According to r2SCAN meta-GGA, Ag₂Sb₂S₅ [#2] has a volume of 25 Å³/atom.
According to r²SCAN+rVV10, Al2PuCl8 [C2/c] has a volume of 27 Å³/atom.
At the r²SCAN+rVV10 level, KRb₂BP₂ [#15] shows a volume of 31 Å³/atom.
At the r2SCAN meta-GGA level, PdCeGeH [#129] shows a volume of 17 Å³/atom.
According to r2SCAN meta-GGA, barium yttrium tantalate (Ba₂YTaO₆) [#12] has a volume of 15 Å³/atom.
At the r2SCAN meta-GGA level, silver chromium diselenide (AgCrSe₂) [#194] shows a volume of 23 Å³/atom. In experiments on AgCrSe2 (R3m), the volume is 20.74 Å³/atom (300 K, diffraction).
At the r2SCAN meta-GGA level, CoFe₃V [#11] shows a volume of 12 Å³/atom.
At the r²SCAN+rVV10 level, C₁₂H₁₂BF₂N₃O [#2] shows a volume of 9 Å³/atom.
According to r2SCAN meta-GGA, In₃Mg₆La₂ [#189] has a volume of 27 Å³/atom.
At the r2SCAN meta-GGA level, Cu₂Fe₂La₃Si₄ [#71] shows a volume of 19 Å³/atom.
According to r²SCAN+rVV10, NbCs₂I₅Br [#107] has a volume of 41 Å³/atom.
At the r2SCAN meta-GGA level, FeNi14Pd [Amm2] shows a volume of 11 Å³/atom.
At the r2SCAN meta-GGA level, BiCeSe₂F₂ [#166] shows a volume of 24 Å³/atom.
According to r²SCAN+rVV10, KAuTe [Pmma] has a volume of 33 Å³/atom. Experiment gives KAuTe (P63/mmc) a volume of 30.36 Å³/atom (diffraction).
According to r2SCAN meta-GGA, AlCo₇ [#225] has a volume of 11 Å³/atom.
At the r2SCAN meta-GGA level, InMnMgS₄ [#74] shows a volume of 21 Å³/atom.